{"formula": "La4Ru3", "sg": "I-43d, No. 220", "case": "NSP calculation", "xc": "PBE", "formation energy [eV/atom]": -0.09}
{"formula": "ZrHgZn", "sg": "P63mc", "xc": "PBEsol", "net magnetic moment [μB/atom]": 0.00}
{"formula": "SrTh4O9", "sg": "I-4", "xc": "r²SCAN", "electronic permittivity by r2SCAN": 4.16}
{"formula": "V2SiO4", "sg": "Fd-3m, No. 227", "case": "element: V", "xc": "PBEsol+U+V (U and V by linear response)", "largest moment of an atom by PBEsol+U+V [μB]": 2.23}
{"formula": "Na2BaSn", "sg": "P63/mmc, No. 194", "xc": "r²SCAN+rVV10", "net magnetic moment [μB/atom]": 0.00}
{"formula": "In2HfWO8", "sg": "P1, No. 1", "xc": "r²SCANh", "volume [Å³/atom]": 11.8}
{"formula": "SrNiIr", "sg": "Imma", "xc": "r²SCAN", "density [g/cm³]": 10.50, "energy above competing phases [meV/atom]": 0, "cohesive energy [eV/atom]": 4.71, "states at Fermi level [per eV per atom]": 0.58}
{"formula": "MgCuAl2", "sg": "Cmcm", "xc": "PBE", "formation energy [eV/atom]": -0.19, "expt.": "formation enthalpy -63.22 kJ/mol"}
{"formula": "RbMnOCl2", "sg": "I4/mcm, No. 140", "xc": "r²SCAN+U", "density [g/cm³]": 3.60, "energy above competing phases [meV/atom]": 218}
{"formula": "TiV2Si6", "sg": "C222, No. 21", "xc": "r²SCAN", "volume [Å³/atom]": 13.0}
{"formula": "infinite-layer EuNiO2", "xc": "r²SCAN", "volume [Å³/atom]": 12.2}
{"formula": "TlAlTi2O6", "sg": "Immm, No. 71", "xc": "r²SCAN+rVV10", "shear modulus [GPa]": 31, "Young's modulus [GPa]": 83.2}
{"formula": "W2SeSI2", "sg": "Imm2, No. 44", "xc": "optB86b-vdW", "formation energy [eV/atom]": -0.38}
{"formula": "Ba2AuN", "sg": "R-3m, No. 166", "xc": "r²SCAN+rVV10", "formation energy [eV/atom]": -0.69}
{"formula": "LiBO2", "sg": "C222", "xc": "HSE06", "volume [Å³/atom]": 7.0, "expt.": "LiBO2 (P21/c): volume 9.26 Å³/atom (diffraction)"}
{"formula": "CsSrBi", "sg": "P4/nmm", "xc": "r²SCAN", "formation energy [eV/atom]": -0.91}
{"formula": "cubic ZnZrF6", "xc": "HSE06", "formation energy [eV/atom]": -3.41}
{"formula": "KCaCl3", "sg": "Pnma", "xc": "r²SCAN", "volume [Å³/atom]": 28.6}
{"formula": "AgBe3AlO5", "sg": "R3m, No. 160", "xc": "PET-OMAD", "rise of pressure for each kelvin at fixed volume and 300 K by a learned potential [MPa/K]": 4.31}
{"formula": "Cd2AlSbO6", "sg": "P21/c, No. 14", "xc": "r²SCAN", "computed band gap [eV]": 2.38}
{"formula": "Rb2KYBr6", "sg": "P21/c, No. 14", "xc": "r²SCAN+rVV10", "density [g/cm³]": 3.54, "energy above competing phases [meV/atom]": 9, "cohesive energy [eV/atom]": 3.67}
{"formula": "Fe(OH)2Cl", "sg": "P-421m, No. 113", "xc": "r²SCAN", "formation energy [eV/atom]": -1.19}
{"formula": "Lu(OH)Cl2", "sg": "C2/m, No. 12", "xc": "r²SCAN+D4", "formation energy [eV/atom]": -2.38}
{"formula": "Ca2ReMnH6", "sg": "Fm-3m, No. 225", "xc": "r²SCAN", "net magnetic moment [μB/atom]": 0.00}
{"formula": "Zn2HfSe4", "sg": "Cccm", "xc": "r²SCAN+rVV10", "net magnetic moment [μB/atom]": 0.00}
{"formula": "Ca2PdAu", "sg": "Amm2, No. 38", "xc": "r²SCAN", "volume [Å³/atom]": 24.3}
{"formula": "HgHfN2", "sg": "R-3m, No. 166", "xc": "r²SCAN+D4", "formation energy [eV/atom]": -0.86}
{"formula": "tetragonal Cr5Si3", "xc": "PBE", "bulk modulus [GPa]": 226}
{"formula": "In3TaS4", "sg": "I-43m, No. 217", "xc": "PBE", "volume [Å³/atom]": 28.7}
{"formula": "LiAlSiS4", "sg": "I-4", "xc": "HSEsol", "computed band gap [eV]": 4.34}
{"formula": "antiperovskite Mn4N", "sg": "Pm-3m", "xc": "r²SCAN", "formation energy [eV/atom]": -0.31, "expt.": "formation enthalpy -127.61 kJ/mol (298 K)"}
{"formula": "K2AuSb", "sg": "Cmcm", "xc": "HSE06", "formation energy [eV/atom]": -0.56}